DFT results

| Formula | Symmetry | System | measured | Theory | Result |
|---|---|---|---|---|---|
| Cs2RbLaCl6 | Fm-3m | - | - | PET-OMAD-S (machine-learned potential) | formation energy -2.0 eV per atom |
| ordered PdGe0.25Si0.75 | Pm | -1% biaxial strain in the (010) plane | - | r²SCAN | volume 15 Å3/atom |
| ε-indium sulfide | - | +1% biaxial strain in the (10-10) plane | unstrained In2S3 (R-3c): volume 21.83 Å³/atom (diffraction) | PET-OMat-S+D3(BJ) (machine-learned potential) | volume 22 Å3/atom |
| zinc-blende BeSe | F-43m | - | band gap 4.0 eV | PBEsol | computed bandgap energy 2.5 eV |